DFT results

We ran SevenNet-0 (machine-learned potential) on InNbO4 (indium orthoniobate) (No. 65) and found that its mean atomic volume is 12.9 Å³ per atom. Experimentally, InNbO4 (P2/c) has a volume of 11.96 Å³/atom (diffraction).
We ran PET-OMAD-S (machine-learned potential) on In4NAs3 (No. 160) (+2.4% biaxial strain in the (10-10) plane) and found that its strain energy Es is 8.853 meV atom⁻¹ and its average in-plane stress (σxx + σyy)/2 (tensile > 0) is 2.355 GPa.
We ran PET-OMAD-S (machine-learned potential) on TaHfN2 (No. 187) (+0.5% uniaxial strain along [0001]) and found that its lowest optical phonon frequency at Γ (imaginary shown as negative) is 111.4 cm^-1.
When ordered Sn0.5Ge0.5 (No. 194) is calculated with PW91, the electronic DOS in a window of about ±0.2 eV centered on the Fermi energy is 0.517 states/eV per atom and the ⟨vF⟩ is 10.68 10⁵ m/s.
We ran PBE+U on EuCu5In (R-3m) and found that its lattice parameter along the a axis is 5.153 Å and its lattice parameter c is 30.56 Å. As measured, it has a = 5.093, c = 30.557 Å (293 K, diffraction).
We ran PBE+D3(BJ) on AlB6N7 (No. 42) (at 1 GPa) and found that its hole effective mass (harmonic mean over directions) is 1.151 mₑ.
When SiZr3O8 (No. 166) is calculated with DFT-LDA, the computed minimum direct band gap is 2.339 eV.
When Zn3LaSi2 (No. 191) (started as P63/m) is calculated with rev-vdW-DF2 (remark: doubtful: it includes the strain energy of another functional's geometry), the ΔEf is -0.18 eV per atom.
When Na2IrO3 (sodium iridate) (No. 12) is calculated with HSEsol, the largest on-site spin moment is 0.459 Bohr magnetons. Measurements on Na2IrO3 (C2/m) find an ordered moment of 0.22 μB (single crystal, for Ir, single-crystal neutron diffraction).
We ran PET-OMAD-S+D3(BJ) (machine-learned potential) on 2H-WSSe and found that its mean atomic volume is 17.6 Å³ per atom.
When ε-NbN (P63/mmc) (started as P63/mmc (form 1)) is calculated with r²SCAN, the mean atomic volume is 10.8 Å³ per atom. Experiment gives NbN (Fm-3m) a volume of 10.57 Å³/atom (diffraction).
We ran GGA-PBEsol on AlGa2ScO6 (No. 146) (+2.4% uniaxial strain along [0001], other dimensions held) and found that its computed minimum direct band gap is 4.018 eV.
We ran GGA-PBEsol on Zr4CN3 (No. 65) (-0.75% biaxial strain in the (001) plane) and found that its electronic DOS in a window of about ±0.2 eV centered on the Fermi energy is 0.287 states/eV per atom.
We ran GGA-PBE on Cu2BaO2 (No. 141) and found that its density is 5.796 g cm⁻³, its average nearest-neighbor distance ⟨dNN⟩ is 2.007 Å, its lattice parameter along the a axis is 5.806 Å, its lattice parameter c is 10.08 Å and its mean distance between the barium site and the 6 closest atoms is 2.813 Å. Experimentally, it has a = 5.722, c = 10.064 Å (diffraction).
We ran PBE+U on CuGaO2 (copper(I) gallium oxide) (No. 156) and found that its magnetic moment is 0.03 Bohr magnetons per atom.
When C2Si3 (R3m) is calculated with PET-OMat-S (machine-learned potential), the mean atomic volume is 11.8 Å³ per atom.